{"formula": "AuCdPd2", "sg": "P4/mmm, No. 123", "xc": "DFT (r2SCAN)", "modulus of rigidity (G) [GPa]": 41, "Young's modulus [GPa]": 112}
{"formula": "Na2Pt3Sb", "sg": "P6_3/mmc, No. 194", "xc": "DFT (r2SCAN)", "crystal density [g/cm^3]": 11.07, "E_compound − E_competing phases [meV atom⁻¹]": 27, "total density of states (TDOS) at E_F [per eV per atom]": 0.40}
{"formula": "BaMg2P2", "sg": "P-3m1, No. 164", "xc": "r²SCAN with independent particles and G0W0's gap, where absorption reaches 1 per μm", "remark": "by direct transitions alone, 0.68 eV above the indirect gap", "E(α = 1 μm⁻¹) [eV]": 2.83}
{"formula": "O2Se", "sg": "Pna2_1, No. 33", "xc": "hybrid DFT (HSE06)", "calculated band gap [eV]": 4.23}
{"formula": "Ga8In4Li6S5Se12Zn2", "sg": "P3m1, No. 156", "xc": "r²SCAN+rVV10", "total magnetic moment per atom [μB/atom]": 0.00}
{"formula": "N2SrZn2", "sg": "P-3m1, No. 164", "xc": "r²SCANh", "calculated smallest direct band-gap energy E_g,dir [eV]": 1.60, "crystal density [g/cm^3]": 6.13, "E_compound − E_competing phases [meV atom⁻¹]": -15, "lab value": "band gap 1.6 eV (powder)"}
{"formula": "NaNbO3", "sg": "R3c, No. 161", "xc": "DD-r²SCANH with spin-orbit coupling", "calculated band gap [eV]": 4.97, "lab value": "NaNbO3 (Pbcm): band gap 3.48 eV"}
{"formula": "Ga2MgO4", "sg": "P4_122, No. 91", "case": "(210) slab", "xc": "DFT (r2SCAN)", "specific surface energy [J/m2]": 1.65}
{"formula": "La2Fe2Si2N", "sg": "C2/m", "xc": "DFT (r2SCAN)", "crystal density [g/cm^3]": 6.00, "E_compound − E_competing phases [meV atom⁻¹]": 73, "crystal binding energy relative to isolated atoms [eV/atom]": 5.23, "total density of states (TDOS) at E_F [per eV per atom]": 0.38}
{"formula": "RuSbSc", "sg": "P4_2/mmc, No. 131", "xc": "DFT (r2SCAN)", "modulus of rigidity (G) [GPa]": 64, "Young's modulus [GPa]": 163}
{"formula": "F3PbTl", "sg": "Pnma, No. 62", "xc": "r²SCAN+rVV10", "volume per atom [Å³/atom]": 19.9}
{"formula": "HfO4Zr", "sg": "P2/c, No. 13", "xc": "r²SCAN, of the electrons alone, at long wavelengths", "refractive index anisotropy (Δn)": 0.084, "refractive index": 2.131}
{"formula": "AuIr3O8", "sg": "Cmmm, No. 65", "xc": "DFT (r2SCAN)", "volume per atom [Å³/atom]": 11.0}
{"formula": "AsRhZr", "sg": "F-43m, No. 216", "xc": "DFT (r2SCAN)", "crystal density [g/cm^3]": 7.99, "E_compound − E_competing phases [meV atom⁻¹]": 11, "crystal binding energy relative to isolated atoms [eV/atom]": 5.81}
{"formula": "As4HgMgSi2", "sg": "I-4, No. 82", "xc": "strained cells' stresses (r²SCAN)", "longitudinal modulus used as AMSET input [GPa]": 112}
{"formula": "InMo3Te3", "sg": "P6_3/m, No. 176", "xc": "r²SCAN+rVV10", "formation enthalpy [eV/atom]": -0.28}
{"formula": "Na2O2Y", "sg": "P-3m1, No. 164", "xc": "r²SCAN+rVV10", "B_0 [GPa]": 49}
{"formula": "HoCoSb", "sg": "F-43m", "xc": "DFT (r2SCAN)", "crystal density [g/cm^3]": 9.00, "E_compound − E_competing phases [meV atom⁻¹]": 286, "total density of states (TDOS) at E_F [per eV per atom]": 0.92}
{"formula": "AlAs4CuGeSi", "sg": "I-4, No. 82", "case": "gap: HSE06, wavelength: 193, thickness: 500", "xc": "r²SCAN with independent particles and HSE06's gap, at long wavelengths", "independent-particle refractive index in the long-wavelength limit": 3.47, "Δn(ω→0) in the IPA": 0.012}
{"formula": "C3Hf4N", "sg": "R-3m, No. 166", "case": "(01-18) slab", "xc": "DFT (r2SCAN)", "specific surface energy [J/m2]": 1.81}
{"formula": "LuO4Sm", "sg": "Cm, No. 8", "case": "temperature: 300", "xc": "Boltzmann equation in r²SCAN", "average lattice thermal conductivity at room temperature (r2SCAN) [W/mK]": 13.4, "lattice contribution to the thermal conductivity along the least conducting axis at room temperature, calculated by solving the BTE with the r²SCAN functional [W/mK]": 11.76, "κ_L anisotropy (max/min) at room temperature from the r²SCAN phonon BTE": 1.26, "mean relative phonon linewidth at room temperature (BTE, r2SCAN) [%]": 1.52, "fractional contribution of intermode tunnelling to κ_ph at room temperature from the phonon Boltzmann equation in r2SCAN [%]": 1.10}
{"formula": "Ba2O12Ta2TiW", "sg": "P3, No. 143", "xc": "r²SCANh", "calculated band gap including spin-orbit coupling [eV]": 4.46, "crystal density [g/cm^3]": 6.43, "E_compound − E_competing phases [meV atom⁻¹]": 29}
{"formula": "CaO9PbSrZr3", "sg": "Pnma, No. 62", "xc": "DFT (r2SCAN)", "crystal density [g/cm^3]": 6.10, "crystal binding energy relative to isolated atoms [eV/atom]": 6.57}
{"formula": "In2Ga2Te3", "sg": "R-3m", "xc": "rev-vdW-DF2", "formation enthalpy [eV/atom]": -0.23}